Sr₂ZrPt₃Sb₄ in P4̄m2, -2.4% biaxial strain in the (001) plane | r²SCAN | volume: 23.9 Å^3/atom
Pb₂CdSn₂S₅ in R3m | SevenNet-0 (machine-learned potential) | heat of formation: -0.48 eV atom⁻¹
EuAu in Cmcm, -0.8% biaxial strain in the (001) plane | PET-OMat-S (machine-learned potential) | volume: 27.7 Å^3/atom
thortveitite-type Mn₂As₂O₇, no spin | HSE06 (remark: doubtful: it includes the strain energy of another functional's geometry) | E − EFM (FM-initialized reference): 4853 meV per Mn atom
Ge2S3H2 in R-3, +0.75% biaxial strain in the (0001) plane | GW (G0W0 from r²SCAN) | computed E_gap: 4.59 eV
Ti₆Co₅Ni in Immm | r²SCAN | net spin moment: 0.27 μ_B/atom
Ta₂MoFe in Fm3̄m | PBEsol | computed E_gap: 0.00 eV
CuCo₂CrO₄ in C2/m, +2.4% biaxial strain in the (001) plane, other dimensions held | PET-OMat-S (machine-learned potential) | total energy per atom referenced to zero strain: 15.61 meV atom⁻¹ | average in-plane normal stress (+ tensile, − compressive): 9.523 GPa
HfScIr₂ in P4₂/mmc, +3.6% uniaxial strain along [100] | CHGNet 0.3.0 (machine-learned potential) | volume: 17.4 Å^3/atom
SnPt₂MoS₈ in P2/m, on the lattice of SnPt2MoSe8 | rev-vdW-DF2 | electronic density of states near the Fermi level (within about 0.4 eV): 0.375 states/eV per atom
CuMnO₂ in P1̄ | PBEsol+SOC | net spin moment: 0.00 μ_B/atom
C₄H₆N₄O₃S₂ in P1̄, at 4 GPa | r²SCAN+D3(BJ) | volume: 9.0 Å^3/atom [measured: C4H6N4O3S2 (P-1) at ambient pressure: volume = 10.81 Å³/atom (100 K, diffraction)]